Simulation summary

| formula | space group | case | method | result | measured |
|---|---|---|---|---|---|
| Co₅Ni₃ | Cmmm | ε_[100] = +2.25%, uniaxial | r2SCAN meta-GGA | net magnetic moment μ 1.4 Bohr magnetons per atom | - |
| Sc2CuAlO5 | P3m1 | on the lattice of Sc2CuGaO5 | TPSSh | calculated smallest direct gap 0.821 eV | - |
| orthorhombic iron disilicide | - | at p = 4 GPa | HSE06 hybrid DFT | calculated smallest direct gap 1.815 eV; mh* (harmonic average over directions) 0.268 m_0 | FeSi2 (Cmce) at ambient pressure: hole mass 0.9 m_e (multi-band fit to Udono's measured conductivity); FeSi2 (beta, Cmce) at ambient pressure: smallest direct gap 0.85 eV (optical) |
| Ag₂CuSbTe₄ | I4̄2m | - | DFT (PBEsol) | electronic density of states near the Fermi level (within about 0.2 eV) 0.436 states/eV per atom | - |